α-PbO2-type TiO2 / PBE0 / computed minimum vertical band gap: 5.031 eV; vs experimental value: TiO2 (anatase, I41/amd): smallest direct gap 3.98 eV (experiment quoted from earlier work)
ordered Mg0.75Zn0.25O (space group Pm-3m), +1.2% uniaxial strain along [111] / GW (G0W0 from PBE) / computed minimum vertical band gap: 5.383 eV
YGa4N5 (space group C2/m) / LDA / computed minimum vertical band gap: 1.572 eV
Pb2SnTiO6 (space group Pmm2), +2.25% shear strain between [100] and [010] / HSEsol / computed minimum vertical band gap: 3.005 eV
ordered MoS1.5Se0.5, ultrathin sheet, +1% biaxial strain in its plane / PBE / computed minimum vertical band gap: 1.496 eV
Cs3ScCl6 (space group Fm-3m), on the lattice of Rb3ScCl6 / BLYP / computed minimum vertical band gap: 4.097 eV
WZ InAs, +1% biaxial strain in the (0001) plane / HSE06 / computed minimum vertical band gap: 0.197 eV; vs experimental value: InAs (wurtzite, P63mc): band gap 0.44 eV (nanostructure, 300 K, polarized photocurrent spectroscopy)
GaB3SbN3 (space group R3m) / HSE03 / computed minimum vertical band gap: 4.011 eV
ordered GeSe0.5Te0.5 (space group R-3m) / LDA (remark: doubtful: the gap is so narrow that the bands may be crossed or inverted) / computed minimum vertical band gap: 0.136 eV
ordered GeS0.25Se0.75 (space group Pm), -3% biaxial strain in the (001) plane, other dimensions held / rev-vdW-DF2 / computed minimum vertical band gap: 0.530 eV
ordered Sc0.6In0.4N (space group I4/mmm), +1% biaxial strain in the (001) plane / r²SCAN+D3(BJ) / computed minimum vertical band gap: 0.773 eV
TiRuO3 (space group R3c), at 2.5 GPa / PBEsol / computed minimum vertical band gap: 0.328 eV